Computed values

rev-vdW-DF2 predicts that zinc metagermanate ilmenite has a computed widest gap near the Fermi level of 1.916 eV and a computed gap between filled and empty levels of 1.916 eV.
WC gives a neutral Se-site vacancy (VSe) (site 1 of 6) in Mg3Cd5Se8 (Pm) (supercell size: 32 atoms) a computed widest gap near the Fermi level of 1.857 eV and a computed gap between filled and empty levels of 1.857 eV.
DFT (LDA) predicts that a neutral Ti-site vacancy (VTi) in TiNb2Ge2 (P4/mbm) (supercell size: 30 atoms) has a density of states within about 0.4 eV of the Fermi level of 0.501 states/eV per atom.
DFT (LDA) gives Sb at the Sn position (SbSn) (site 2 of 5) in Sn5Ge8Si (Cm) (1-in-15 replacement) a computed gap between filled and empty levels of 0.000 eV.
DFT (r2SCAN) gives the (100) surface of KTlS (P21/m) (11.1 Å film) an electron affinity of 1.59 eV.
HISS gives the (100) surface of calcium tungstate (I41/amd) (d_slab = 11.0 Å) a computed band gap of 6.76 eV.
r²SCAN+D3(BJ) predicts that the (100) surface of Sc2AlN3 (P21/m) (5.3 Å film) has a work function of 3.30 eV.
DFT-PBEsol predicts that the (110) surface of HfFeIrGa (F-43m) (d_slab = 4.3 Å) has a magnetic moment of 0.34 μB per atom.
MS-PBEl gives the (010) surface of Ta5Rh (Cmmm) (d_slab = 13.6 Å) (remark: doubtful: it includes the strain energy of another functional's geometry) a surface energy of 2.91 J/m².
HSE06+D3(BJ) predicts that Pb at the Bi position (PbBi) (site 1 of 2) in bismuth disulfide (C2/m) (1-in-12 replacement) has a computed widest gap near the Fermi level of 1.541 eV and a computed gap between filled and empty levels of 0.000 eV. Experiment gives undoped BiS2 (C2/m) an optical gap of 1.1 eV (at an unstated temperature, by UV-Vis-NIR spectroscopy).
hybrid DFT (HSE06) predicts that CdSbAsO5 (P-1) has a computed band gap of 3.69 eV.
DFT-PBEsol predicts that VPd2Ag (Cmmm) has a density of states within about 0.4 eV of the Fermi level of 0.864 states/eV per atom.